Computed values

GGA-PBE run on KMgBi [P4/nmm] finished: volume = 34.4 Å3/atom
SevenNet-0 (machine-learned potential) run on CaPd2Ge2 [I4/mmm] finished: volume = 19.4 Å3/atom
MACE-MPA-0 (machine-learned potential) run on BaAgAs [P63/mmc], -3% biaxial strain parallel to (10-10) finished: volume = 27.1 Å3/atom; vs experiment: unstrained BaAgAs (P63/mmc): volume = 27.32 Å³/atom (diffraction)
MACE-MPA-0 (machine-learned potential) run on NaGe2N3 [Cmc21] finished: volume = 12.6 Å3/atom
LDA run on Ga3PAs2 [P3m1] finished: volume = 21.3 Å3/atom
SevenNet-0 (machine-learned potential) run on LiTiO2 [R3m] finished: volume = 9.6 Å3/atom
r²SCAN run on Nb3TiO8 [Cmmm], -4.5% uniaxial strain along [010] finished: volume = 11.2 Å3/atom
GGA-PBE run on Hf4Co7Ge6 [Im-3m], -3% biaxial strain parallel to (001) finished: volume = 13.7 Å3/atom
rev-vdW-DF2 run on NbMoSe2Te2 [P3m1] finished: volume = 23.5 Å3/atom
LDA run on Ge2SSe [P21/m], +1.2% biaxial strain in the (001) plane finished: volume = 20.8 Å3/atom
AM05 run on BaMg2P2 [P-3m1], +2.4% biaxial strain parallel to (10-10) finished: volume = 25.8 Å3/atom
GGA-PBEsol run on CuTlSn2P4 [I-4] finished: volume = 23.4 Å3/atom
r2SCAN+D3(BJ) run on Cs2SnF6 [Fm-3m] finished: volume = 20.7 Å3/atom
GGA-PBE run on ordered Hf0.75Zr0.25O2 [P-4m2], -2% biaxial strain parallel to (001) finished: volume = 11.0 Å3/atom
GGA-PBEsol run on CaTe [P63/mmc] finished: volume = 38.6 Å3/atom; vs experiment: CaTe (Fm-3m): volume = 31.93 Å³/atom (diffraction)
rigid-ion Morse (force field) run on diopside (CaMgSi2O6) [C2/c], -1% biaxial strain parallel to (001) finished: volume = 11.1 Å3/atom; vs experiment: unstrained CaMgSi2O6 (C2/c): volume = 10.98 Å³/atom (diffraction)
r²SCAN run on In2MnF4 [I4/mmm] finished: volume = 17.2 Å3/atom
PET-MAD-S 1.6 (machine-learned potential) run on KLi2BN2 [I4/mmm] finished: volume = 11.6 Å3/atom
optB86b-vdW run on Nb finished: volume = 17.7 Å3/atom; vs experiment: volume = 18.56 Å³/atom (diffraction)
PET-MAD-S 1.6 (machine-learned potential) run on VMoSiN [R3m], at p = 1.5 GPa finished: volume = 11.4 Å3/atom
PBE+D3 run on AgCuAl2S4 [I-4] finished: volume = 19.5 Å3/atom
vdW-DF2 run on HfTaC2 [R-3m] finished: volume = 12.5 Å3/atom
SCAN run on TiSiC2 [P3m1] finished: volume = 11.6 Å3/atom
WC run on Al4PAs3 [I-42m] finished: volume = 22.3 Å3/atom
PET-MAD-S 1.6 (machine-learned potential) run on CdHgSe2 [Pmn21] finished: volume = 29.3 Å3/atom
PET-MAD-S 1.6 (machine-learned potential) run on In2GaN3 [P3m1] finished: volume = 14.2 Å3/atom
PET-MAD-S 1.6 (machine-learned potential) run on ordered Sc0.625Al0.375N [P-6m2], P-6m2 ordered phase, 25% dissimilar pairs finished: volume = 12.1 Å3/atom
PET-MAD-S 1.6 (machine-learned potential) run on Na2H2OSe [Pm], at 12 GPa finished: volume = 11.7 Å3/atom
GGA-PBE run on InGa2AlO6 [Cm], +2% uniaxial strain along [001] finished: volume = 11.6 Å3/atom
LDA run on Ga4Sb3As [P-43m], -1% uniaxial strain along [001] finished: volume = 26.3 Å3/atom
CHGNet 0.3.0 (machine-learned potential) run on kesterite Cu2ZnSnS4, +2% biaxial strain parallel to (001) finished: volume = 20.5 Å3/atom; vs experiment: unstrained Cu2ZnSnS4 (I-4): volume = 20.02 Å³/atom (293 K, diffraction)
PET-OMat-S (machine-learned potential) run on GaAl2As3 [P3m1] finished: volume = 23.6 Å3/atom